Calculated properties

DFT (r2SCAN) gives La2O2Se (P-3m1, #164) an average volume per atom of 21 Å³ per atom. In the lab, it shows a volume of 20.44 Å³/atom (diffraction).
DFT (r2SCAN) predicts that HfCu2P2 (P-3m1) has an elongation of the equilibrium morphology of 1, a flatness of the minimum-surface-energy crystal shape of 1.17, an area fraction of the dominant facet family in the Wulff shape of 80 %, a ⟨γ⟩_Wulff of 0.735 J/m², an energy of formation of a 5 nm nanocrystal of -0.613 eV atom⁻¹ and an equilibrium morphology sphericity of 0.84.
hybrid DFT (HSE06) predicts that Mg(ClO4)2·2H2O (C2/m, #12) has a calculated band gap of 7.8 eV.
r2SCANh predicts that KIrS2 (R-3m, #166) has an average volume per atom of 20 Å³ per atom.
DFT (r2SCAN) gives Nb5N6 (P63/mcm, #193) a bulk modulus B of 288 GPa.
DFT (r2SCAN) gives B2 FeCo (Pm-3m, #221) a bulk modulus B of 200 GPa. In the lab, it shows a bulk modulus of 188 GPa (300 K).
DFT (PBEsol) gives a (100)-oriented NbMo2O6 surface (P42/mnm, #136) a work function Φ of 5.5 eV.
DFT (r2SCAN) predicts that the (130) surface of Hf3HgN (Cmcm) has a work function Φ of 3.9 eV.
DFT (r2SCAN) predicts that CaZn2 (Imma, #74) has a bulk modulus B of 50 GPa.
r2SCAN+U predicts that Sr3MnTiO7 (I4mm, #107) has a bulk modulus B of 153 GPa.
DFT (r2SCAN) predicts that a (10-11)-oriented TiCoGe surface (P-62m, #189) has a γ_surf of 2.1 J/m².
DFT (PBEsol) predicts that a (01-15)-oriented Sc8Ti9RhB36 surface (R-3m, #166) has a γ_surf of 3.4 J/m².
DFT (r2SCAN) gives Ba8ZrNb19O36 (P4/mmm) a bulk modulus B of 193 GPa.
DFT (r2SCAN) predicts that Sr3TiO5 (Pmmn, #59) has a calculated band gap of 3.3 eV.
DFT (r2SCAN) predicts that Ba2BeN2 (I4/mmm, #139) has a calculated band gap of 1.1 eV.
DFT (r2SCAN) predicts that a (01-12)-oriented Lu8Y7CrO24 surface (P-3m1, #164) has a γ_surf of 1.9 J/m².
DFT (r2SCAN) predicts that wulfenite (PbMoO4) has a self-trapped electron level depth of 1.31 eV, a stabilization energy due to electron self-trapping of 0.49 eV and an energy level below the CBM of an electron self-trapped on Mo of 1.31 eV.
DFT (r2SCAN) gives a (100)-oriented alpha-ThSi2-type LaSi2 surface a work function Φ of 3.5 eV.
DFT (r2SCAN) predicts that a (001)-oriented Sc4Mg3Cu surface (P4/mmm, #123) has a γ_surf of 1.0 J/m².
DFT (r2SCAN) gives AuSc7In8F48 (R-3, #148) (remark: the magnetic order is undecided) a highest magnetic moment on any atom of 1.06 μB, a μ0M of 0.02 T and a magnetic energy difference ΔE = E_other − EFM (lowest-energy other order) of 0.0 meV per magnetic atom.
r2SCAN+rVV10 predicts that YInTe3 (Ama2, #40) has an average volume per atom of 38 Å³ per atom.
r2SCAN+rVV10 predicts that Ce2(CN2)3 (C2/m, #12) (remark: the magnetic order is undecided) has a highest magnetic moment on any atom of 0.94 μB and a μ0M of 0.00 T.
r2SCANh predicts that Y17InIr6O36 (P1) has an E_form of -3.0 eV atom⁻¹.
r2SCAN+rVV10 gives stannite-type Ag2ZnGeS4 a total magnetic moment per atom of 0.0 Bohr magnetons per atom.